Crystal & Space group & Theory & Total (electronic + ionic) dielectric constant & lab value \\
\hline
Zr3SnO8 & P-43m, no. 215 & r2SCAN & 35.3 & - \\
barium metatantalate (BaTa2O6) & P-31m, no. 162 & r2SCAN & 15.5 & BaTa2O6 (phase not stated): static permittivity 22 (film, sputtered) \\
pyrochlore lanthanum hafnate & - & HSE06 & 27.4 & La2Hf2O7 (pyrochlore, Fd-3m): static permittivity 22 (298 K, approximate, 25 nm epitaxial film on Si(001), high frequency, C-V accumulation capacitance) \\
HZO (HfZrO4) & P21/c, no. 14 & HSE06 & 28.2 & Hf0.5Zr0.5O2 (orthorhombic Pca2_1 (ferroelectric), Pca21): static permittivity 32 (film, 10 nm, 300 K, capacitance-electric field measurement) \\
Ruddlesden-Popper barium orthostannate & - & r2SCAN & 17.4 & - \\
LaYO2(O2) & Cm, no. 8 & r2SCAN & 14.3 & - \\
HfSnO4 & P2/c, no. 13 & r2SCAN & 16.1 & - \\
pyrite-type CdSe2 & - & r²SCAN+rVV10 & 15.5 & - \\
thortveitite (scandium disilicate) & C2/m, no. 12 & HSE06 & 9.5 & - \\
Ga2SnO4 & Ama2 & r2SCAN & 15.0 & - \\
Cs2Sr3Cl8 & C2/m, no. 12 & r²SCAN+rVV10 & 4.6 & - \\
columbite magnesium niobate & - & HSE06 & 21.7 & static permittivity 21.4 (ceramic, at microwave frequency) \\
AlSiCN & P3m1, no. 156 & HSE06 & 9.3 & - \\
Ag7Cu(P2O7)4 & C2 & r²SCAN, with HSE06's ε∞ & 9.6 & - \\
HfSiO4 & I41/amd & r2SCAN & 11.6 & static permittivity 9.71 (powder, LCR meter at 1 MHz) \\